First-principles data

Task: estimate the r²SCAN+rVV10 result for KInBr$_{3}$ [P$\bar{3}$, no. 147].
Answer: volume 33.4 Å³/atom

Task: estimate the DFT-r2SCAN result for Li2CO3 [C2].
Answer: bulk modulus 41 GPa
Experimentally, Li2CO3 (C2/c) has a bulk modulus of 31.5 GPa (powder, high-pressure neutron diffraction).

Q: What does DFT-r2SCAN give for Mn$_{4}$CuAl$_{3}$ [I4/mmm, no. 139]?
A: The volume is 13.4 Å³/atom.

Q: What does r²SCAN+rVV10 give for La2Cu2Sb3As [P4mm]?
A: The energy of formation is -0.89 eV/atom.

Q: What does DFT-HSE06 give for Sr$_{3}$Nb$_{2}$O$_{8}$ [R$\bar{3}$m, no. 166]?
A: The net moment is 0.00 μB/atom.

Q: What does DD-r²SCANH with spin-orbit coupling give for ordered CuGa$_{0.5}$Al$_{0.5}$Se$_{2}$ [I$\bar{4}$, no. 82]?
A: The calculated band gap is 1.84 eV.
Measurements on CuGa0.5Al0.5Se2 (alloy) find a band gap of 2.21 eV (single crystal, 10 K, from A exciton series, wavelength-modulated reflectivity).

Task: estimate the DFT-r2SCAN result for Y$_{5}$Pt$_{2}$In$_{4}$ [Pbam, no. 55].
Answer: net moment 0.00 μB/atom

Q: What does DFT-r2SCAN give for RbCuHf$_{2}$Te$_{5}$ [P2$_{1}$/m, no. 11]?
A: The net moment is 0.00 μB/atom.

Q: What does DFT-r2SCAN give for Al2Si2O5F4 [Cm]?
A: The net moment is 0.00 μB/atom.

Q: What does derived from r²SCAN and from the RPA on formation and cohesion (on PBE's orbitals) give for SrNiH3 [Pm-3m]?
A: The correction by the RPA to the formation energy is 0.09 eV per atom.

Task: estimate the DD-r²SCANH with spin-orbit coupling result for Th3P4-type Hf$_{3}$N$_{4}$.
Answer: excess of the least direct gap over the band gap by DD-r2SCANH 0.00 eV

Task: estimate the vdW-DF3-opt2 result for ErBr$_{3}$ [R$\bar{3}$, no. 148] (remark: 4f moments left out).
Answer: net moment 0.00 μB/atom